{"formula": "ZnAg5Nb2S8", "sg": "C222, #21", "case": "long dopant–dopant distance", "xc": "HISS", "calculated widest gap near the Fermi level [eV]": 1.355, "calculated gap between filled and empty levels [eV]": 0.670, "net spin moment of the cell [μB]": 2, "largest spin moment on one atom [μB]": 0.333}
{"formula": "Sb2AsS2", "sg": "C2/m, #12", "case": "aluminum atom occupying an antimony lattice site (3-fold site), 1 out of 12", "xc": "optB88-vdW", "calculated widest gap near the Fermi level [eV]": 0.264, "calculated gap between filled and empty levels [eV]": 0.264}
{"formula": "AlB2N2P", "sg": "I-4m2, #119", "case": "tin atom occupying an aluminum lattice site, 11.1% Sn doping", "xc": "TASK", "calculated widest gap near the Fermi level [eV]": 1.489, "calculated gap between filled and empty levels [eV]": 0.000}
{"formula": "Zn3Ta2O8", "sg": "C2/c, #15", "case": "copper atom occupying a zinc lattice site (site 2 of 2), 1 out of 6", "xc": "DFT-HSE06", "remark": "doubtful", "calculated widest gap near the Fermi level [eV]": 3.396, "experimental value": "undoped Zn3Ta2O8 (C2/c): band gap = 4.5 eV (powder, UV-Vis diffuse reflectance)"}
{"formula": "YSc6InN8", "sg": "R3m", "xc": "HSE12", "calculated widest gap near the Fermi level [eV]": 1.531, "calculated gap between filled and empty levels [eV]": 1.531}
{"formula": "Ga2Al3N5", "sg": "R3m, #160", "case": "neutral nitrogen vacancy (site 3 of 5), 40-atom supercell", "xc": "DFT-HSE06", "remark": "doubtful: the k-mesh, or the interpolation on it, may be too coarse", "calculated widest gap near the Fermi level [eV]": 2.087, "net spin moment of the cell [μB]": 0.500, "largest spin moment on one atom [μB]": 0.072, "experimental value": "Al0.6Ga0.4N (alloy, wurtzite, P63mc): band gap = 4.72 eV (film, 295 K, optical transmission)"}
{"formula": "MgZn7S4Se4", "sg": "P3m1, #156", "xc": "optPBE-vdW", "calculated widest gap near the Fermi level [eV]": 1.545, "calculated gap between filled and empty levels [eV]": 1.545}
{"formula": "InSiTe3", "sg": "P-31m", "xc": "DFT-HSE06", "calculated widest gap near the Fermi level [eV]": 0.958, "calculated gap between filled and empty levels [eV]": 0.958}